Task: estimate the r2SCAN result for CuGa2Te4 (space group P-42m).
Answer: E_form -0.3 eV per atom

Q: What does PBEsol give for LuLi₃As₂ (space group P3̄m1)?
A: The G_Hill is 50.96 GPa, the aggregate Young's modulus Y (VRH) is 118.7 GPa, the elastic tensor component C11 is 136.1 GPa, the elastic tensor component C12 is 24.31 GPa, the elastic tensor component C13 is 22.72 GPa and the elastic tensor component C33 is 120.7 GPa.

Q: What does HSE06 give for NiAu₄ (space group I4/mmm) (same cell size and shape as Pd₄Ni)?
A: The average DOS within approximately ±0.2 eV of the Fermi level is 0.296 states/eV per atom.

Task: estimate the HSE06 result for CoFe₂ (space group P3̄m1) (under biaxial strain of +2.4% in the (0001) plane).
Answer: net magnetic moment μ 2.6 Bohr magnetons per atom

Task: estimate the r2SCAN result for CuF2 (space group I4/mmm) (remark: not the ground state).
Answer: average DOS within approximately ±0.4 eV of the Fermi level 1.157 states/eV per atom and highest spin moment of any atom 0.721 μ_B
Experiment gives CuF2 (monoclinic distorted rutile, P21/c) an ordered moment of 0.75 μB (for Cu, neutron powder diffraction).

Q: What does SevenNet-l3i5 (machine-learned potential) give for Ni₃Pd₃Pt₂ (space group Pmmm)?
A: The G_Hill is 67.84 GPa, the aggregate Young's modulus Y (VRH) is 182.4 GPa, the ν (Hill average) is 0.345, the longitudinal sound speed in the polycrystalline material is 4.641 km s⁻¹, the aggregate shear-wave velocity VS is 2.260 km s⁻¹ and the θD from the mean sound velocity is 314.9 K.

Q: What does MACE-MPA-0 (machine-learned potential) give for Co₂MgAsP (space group I4mm)?
A: The elastic tensor component C44 is 13.25 GPa, the ν (Hill average) is 0.402, the longitudinal sound speed in the polycrystalline material is 5.125 km s⁻¹, the aggregate shear-wave velocity VS is 2.074 km s⁻¹ and the θD from the mean sound velocity is 290.6 K.

Q: What does MACE-MPA-0 (machine-learned potential) give for calcium bismuthide (space group R3̄c)?
A: The atomic volume is 39 Å³/atom.

Task: estimate the MACE-MPA-0 (machine-learned potential) result for ScCeSi (space group I4/mmm).
Answer: E_form -0.5 eV per atom

Q: What does MS-B86bl give for FeRuNaP₂ (space group I4̄m2)?
A: The average DOS within approximately ±0.2 eV of the Fermi level is 0.621 states/eV per atom.

Task: estimate the PBEsol result for ZnPdY₂ (space group P4/mmm).
Answer: E_form -0.6 eV per atom

Task: estimate the r2SCAN result for WP (space group I41md).
Answer: ρ_calc 12.32 g/cc, mean NN distance 2.456 Å, a-axis lattice constant 3.220 Å, lattice parameter c 11.17 Å and minimum nearest-neighbour distance for W 2.456 Å
In the lab, WP (MnP-type, Pnma) shows a density of 12.3 g/cm³.

Q: What does N12 give for CoCdF₅ (space group Immm) (spins antiparallel between neighbouring (001) planes)?
A: The atomic volume is 14 Å³/atom.

Q: What does r2SCAN give for Cu₂Ga₂Sr₃O₅Se₂ (space group I4/mmm) (+1% [100] uniaxial strain, lateral dimensions fixed)?
A: The mean NN distance is 2.242 Å, the minimum first-shell coordination distance d_min of Se is 2.494 Å and the maximum first-shell Se–neighbour separation r_max is 2.501 Å.

Q: What does rVV10 give for CCl₃F₃Si (space group C2/m) (P = 6 GPa) (remark: without LO-TO splitting)?
A: The highest optical phonon frequency at Γ is 1168 cm⁻¹.

Q: What does HISS give for In₂Pd₂AgNi (space group P3m1)?
A: The atomic volume is 16 Å³/atom.